Simulation summary

At the r2SCAN+U level, BaMo2(PO4)3 (R-3c, rhombohedral) shows a cell volume per atom of 14.3 Å3/atom. Measurements on it find a volume of 13.52 Å³/atom (diffraction). According to DFT (r2SCAN), the (112) surface plane of Sc2CoIn8 (P4/mmm, tetragonal) (without spin polarization) has a surface energy γ of 0.85 J/m2. At the derived from displacements and Berry phases for the dielectric response (r2SCAN+U) level, FeO (C2/c, monoclinic) shows an average polar-mode frequency ⟨ω⟩ of 285 1/cm. At the DFT (r2SCAN) level, the (111) surface of V3Co (Pm-3n) (no spin) shows a work function Φ of 3.89 eV. According to Ziman's formula (on r2SCAN's electron-phonon coupling, with PBEsol's spin-orbit correction), TiTaMo (C2/m) has a r2SCAN phonon-limited temperature coefficient of resistivity α at 300 K with any correction for spin-orbit coupling of 0.371 % per K. According to DFT (r2SCAN), La3Nb2N6 (I4/mmm, tetragonal) has a width of the hyperbolic energy window of 0.70 eV, a CIE 1976 a,b chroma of 7, a color coordinate L* of 62, a CIELAB a* of -6, a b* component in CIE L*a*b* color space of -1 and a lowest of the three principal plasma energies of 0.44 eV. According to an independent-particle absorption spectrum (r2SCAN+D4, shifted to HSE06's gap), Sb3AsTe6 (Cm, monoclinic) has a theoretical offset of the absorption edge above Eg of 0.05 eV, a birefringence at 589 nm of 1.758 and a refractive index n (λ = 589 nm) of 5.53. At the harmonic phonons in HSE06 (with PBEsol+U's Born charges) level, V4O7 (P-1) shows a HSE06 rms displacement of O along one axis at 298 K of 0.069 angstrom and an O-projected mean phonon frequency ⟨ω⟩ from HSE06 of 460 1/cm. According to ensemble Monte Carlo (on r2SCAN's valleys corrected by HSE06), InSiS3 (P-31m, trigonal) has a drop in electron drift velocity from its peak to its value at twice the peak field of 33 %, a peak electron drift velocity of 1.251 10⁷ cm/s, a field strength at which the electron drift velocity rises to 90% of its maximum of 54 kV/cm, a MC-simulated electron mobility μn along the applied field of 270 cm²/(V s), a threshold field Eth for peak electron velocity of 72 kV/cm and a mean electron energy ⟨E⟩ (F = 100 kV/cm) of 0.302 eV. According to DFT (PBEsol), the (301) surface plane of Nb5Ga3 (I4/mcm, tetragonal) has a surface energy γ of 2.46 J/m2. According to DFT (r2SCAN), the (110) surface plane of Hf2NbAl (Cmcm, orthorhombic) has a work function Φ of 3.93 eV. At the DFT (r2SCAN) level, Cu4HgIn (F-43m) shows a cell volume per atom of 14.6 Å3/atom. According to r2SCAN+rVV10, the (010) surface plane of CaGa2Te4 (Cccm, orthorhombic) has a surface energy γ of 0.42 J/m2. According to hybrid DFT (HSE06), LuSbO4 (P21/c, monoclinic) has a cell volume per atom of 12.2 Å3/atom. At the DFT (r2SCAN) level, Ca2Fe2N3 (C2/m, monoclinic) shows a ΔEf of -0.73 eV/atom. At the phonons alone in r2SCAN, at 300 K level, BaMg2Pb2 (P4/nmm, tetragonal) shows a r2SCAN electron mean free path at 300 K of 13.4 nm. According to r2SCAN, from the optical spectrum, orthorhombic perovskite CaRuO3 has a ħω_p (Drude) of 2.51 eV. At the DFT (r2SCAN) level, Ti2Ta5 (I4/mmm, tetragonal) shows a shear modulus of 50 GPa and an E-modulus of 137 GPa. According to r2SCAN+U with independent particles and HSE06's gap, where absorption reaches 1 per μm, Ba8Mn8O21 (Pm) (gap: HSE06, wavelength: 589, thickness: 500) has an absorption onset (α = 1 μm⁻¹) of 2.66 eV. According to DFT (r2SCAN), KInTe2 (I4/mcm) has a ρ of 4.83 g/cm3, an energy above the convex hull of competing phases of -74 meV/atom and a cohesive energy of 2.84 eV/atom. At the Boltzmann equation in r2SCAN level, Ca3Ta2O8 (I41/a, tetragonal) shows a fraction of the phonon thermal conductivity carried by interband tunneling at 300 K (r2SCAN BTE) of 35.98 % and a mean ratio of phonon line width to phonon frequency at 300 K (DFT-BTE, r2SCAN) of 3.54 %. At the AMSET without the carriers' screening of phonons (r2SCAN's bands fitted to HSE06's, with spin-orbit coupling) level, chalcopyrite AgGaS2 (I-42d) shows a Fröhlich scattering fraction for electrons in the impurity-free crystal at 600 K of 90 %, an n-type power factor anisotropy at 600 K (AMSET, best-axis peak over worst-axis value at the same doping) of 1.0, an n-type PF_max at 600 K (AMSET, best axis) of 4.5 μW/(cm K²), an electrical conductivity at an electron concentration of 10¹⁹ cm⁻³ and 600 K (AMSET) of 120 S/cm and an electron mobility at n = 10¹⁹ cm⁻³ and 600 K (AMSET) of 75 cm²/(V s). According to r2SCAN+rVV10, Th2TlH4 (I4/mcm, tetragonal) has a magnetic moment of 0.00 Bohr magnetons per atom. At the r2SCAN+rVV10 level, the (10-1) surface plane of Ba8Bi4O3 (C2, monoclinic) shows a work function Φ of 2.14 eV.